Computed values

When Ti2AlCu [P4mm] is calculated with PET-OMat-S (machine-learned potential), the volume is 15.3 Å³ per atom.
When a 2D sheet of Mo2S3Se (in-plane strain: +2%, biaxial) is calculated with SCAN, the mean electron mass is 0.40 electron masses.
When rhombohedral TiCrC2 [R-3m, rhombohedral] is calculated with r2SCAN, the density of states within about 0.2 eV of the Fermi level is 0.447 states/eV per atom and the mean Fermi velocity is 3.109 10⁵ m/s.
We ran PBE on tetragonal ZrTiC2 [P4/mmm, tetragonal] and found that its energy of formation is -0.81 eV per atom.
We ran r2SCAN on Ga3InP4 [P3m1] and found that its volume is 21.6 Å³ per atom.
When triclinic TiSi2GeO8 [P-1, triclinic] is calculated with MACE-MPA-0 (machine-learned potential), the lowest optical phonon at the zone centre (negative if imaginary) is 167.6 cm⁻¹.
We ran PET-OMAD-S (machine-learned potential) on hexagonal MgGa2P2 [P63/mmc, hexagonal] and found that its elastic constant C44 is 33.47 GPa, its Poisson's ratio (Hill average) is 0.256, its longitudinal speed of sound in a polycrystal is 5.611 km/s, its transverse speed of sound in a polycrystal is 3.215 km/s and its elastic Debye temperature is 398.3 K.
When trigonal SnHfS4 [P-3m1, trigonal] is calculated with r²SCAN+rVV10 (remark: without LO-TO splitting), the top optical phonon is 361 cm⁻¹.
We ran BLYP+D3(BJ) on tetragonal Na4H3F [P4/mmm, tetragonal] ([110]–[001] shear strain: +2.25%) (remark: without LO-TO splitting) and found that its top optical phonon is 1009 cm⁻¹.
When tetragonal Ba2TiSnO6 [P4/mmm, tetragonal] (-1% equibiaxial strain in (110)) is calculated with PBE, the strain normal to the (110) plane is 0.589 %.
We ran r2SCAN on trigonal GaBiO4 [P3121, trigonal] (+3% biaxial (0001) strain at constant perpendicular cell length) (remark: doubtful) and found that its hole mass (harmonic mean over directions) is 6.680 m_e.
When MnZnTe2 [P-3m1] is calculated with optB88-vdW (remark: not the ground state), the lowest optical phonon at the zone centre (negative if imaginary) is 78.38 cm⁻¹.
We ran r2SCAN on rhombohedral NiBi2PbO6 [R3, rhombohedral] and found that its mean electron mass is 1.12 electron masses.
When orthorhombic ScTaB2 [Pmn21, orthorhombic] (+0.75% equibiaxial strain in (010)) is calculated with PBEsol, the calculated band gap is 0.00 eV.
When orthorhombic MnFe2Co8Ni [Cmm2, orthorhombic] (-3.6% equibiaxial strain in (001)) is calculated with PBE, the longest distance from Mn to its first shell of neighbours is 2.578 Å and the strain normal to the (001) plane is 4.180 %.
We ran r²SCAN+rVV10 on rhombohedral MoSTe [R3m, rhombohedral] and found that its volume is 21.3 Å³ per atom.
When cubic RhCuAl2 [Fm-3m, cubic] is calculated with PET-OMat-S (machine-learned potential), the bulk modulus is 152 GPa.
We ran PBE on monoclinic MgH4O2Cl2 [C2/m, monoclinic] ([001]–[010] shear strain: +1.12%) and found that its energy relative to the unstrained cell is 0.022 meV/atom and its shear stress is 0.006 GPa.
We ran r2SCAN on α-Ti [P63/mmc] (remark: without LO-TO splitting) and found that its top optical phonon is 173 cm⁻¹.
When rhombohedral Cd2GeSiO6 [R3, rhombohedral] is calculated with PBEsol (remark: doubtful), the hole mass (harmonic mean over directions) is 2.190 m_e.
When tetragonal Li6O2ClBr [P4/mmm, tetragonal] (+2% equibiaxial strain in (001)) is calculated with HSE06@PBE, the calculated band gap is 6.09 eV.
We ran r2SCAN on trigonal MgZn2O3 [P3m1, trigonal] (+1.5% biaxial (0001) strain at constant perpendicular cell length) and found that its mean distance to the nearest neighbour is 1.993 Å, its shortest distance from Mg to its first shell of neighbours is 1.982 Å and its longest distance from Mg to its first shell of neighbours is 1.997 Å.
When SrCuOTe [Cmcm] is calculated with PBEsol, the energy of formation is -1.10 eV per atom.
We ran PBEsol on trigonal Sn7Si [P3m1, trigonal] (+0.75% equibiaxial strain in (10-10)) and found that its volume is 33.3 Å³ per atom.
We ran LDA on YCrO3 [R-3c] (remark: not the ground state) and found that its density is 6.028 g/cm³, its mean distance to the nearest neighbour is 1.986 Å, its lattice constant a is 5.385 Å, its lattice constant c is 12.44 Å and its mean distance from the Cr site to its 6 nearest neighbours is 1.934 Å. Experimentally, YCrO3 (perovskite, Pnma) has a density of 5.746 g/cm³ (from unit-cell volume).
When GeSi8C3 [Cm] (+2% uniaxial strain along [001], other dimensions held) is calculated with GFN1-xTB (tight binding), the density of states within about 0.4 eV of the Fermi level is 0.166 states/eV per atom, the energy relative to the unstrained cell is 4.043 meV/atom and the uniaxial stress, positive in tension is 3.684 GPa.
When orthorhombic Cu2PtNi [Cmmm, orthorhombic] is calculated with LDA, the mean Fermi velocity is 2.665 10⁵ m/s and the largest spin moment on one atom is 0.262 μB.
When smithsonite (ZnCO3) [R-3c] is calculated with TASK, the calculated smallest direct gap is 6.230 eV.
We ran TPSS on monoclinic SnSi7C8 [Pm, monoclinic] and found that its calculated smallest direct gap is 1.597 eV.
We ran PET-OMat-S (machine-learned potential) on hcp Pt [P63/mmc, hexagonal] and found that its elastic constant C44 is 25.54 GPa, its Poisson's ratio (Hill average) is 0.443, its longitudinal speed of sound in a polycrystal is 3.727 km/s, its transverse speed of sound in a polycrystal is 1.190 km/s and its elastic Debye temperature is 161.0 K. As measured, Pt (Fm-3m) has a Poisson's ratio of 0.39 (298 K), a longitudinal speed of sound of 3.96 km/s (polycrystal, 293 K) and a transverse speed of sound of 1730 m/s (293 K). As measured, Pt (phase not stated) has a Debye temperature of 240 K (calorimetric, low-temperature value, T < theta/100).
We ran PBEsol on B20 CrSi (+3% biaxial (001) strain at constant perpendicular cell length) and found that its mean distance to the nearest neighbour is 2.330 Å, its shortest distance from Cr to its first shell of neighbours is 2.330 Å and its longest distance from Cr to its first shell of neighbours is 2.877 Å.
We ran WC on 27R-SiC and found that its calculated smallest direct gap is 3.096 eV. In experiments on SiC (3C, F-43m), the smallest direct gap is 6.0 eV (298 K).